Simulation summary

cubic GaP was studied in PBEsol, where its G_Hill equals 53.54 GPa, its VRH Young's modulus equals 132.9 GPa, its elastic constant C11 equals 135.4 GPa, its elastic constant C12 equals 60.41 GPa and its elastic constant C44 equals 67.95 GPa. Experiment gives it a shear modulus of 55.3 GPa (isotropic average of measured elastic constants), a Young's modulus of 140 GPa, a C11 of 141.2 GPa (cubic ZnS structure), a C12 of 62.5 GPa (cubic, single crystal) and a C44 of 70.3 GPa (298 K).
tetragonal SrCaSn2O6 [I-42m] was studied in optB88-vdW, where its calculated direct gap E_g,dir equals 2.314 eV.
Within HSE06@PBE, a 2D form of Al2TeSe is found to have a calculated direct gap E_g,dir of 2.663 eV.
covellite CuS [P63/mmc] (+2.4% uniaxial strain along [0001]) was studied in MACE-MPA-0 (machine-learned potential), where its strain energy equals 4.545 meV atom⁻¹ and its uniaxial stress (tension positive) equals 3.433 GPa.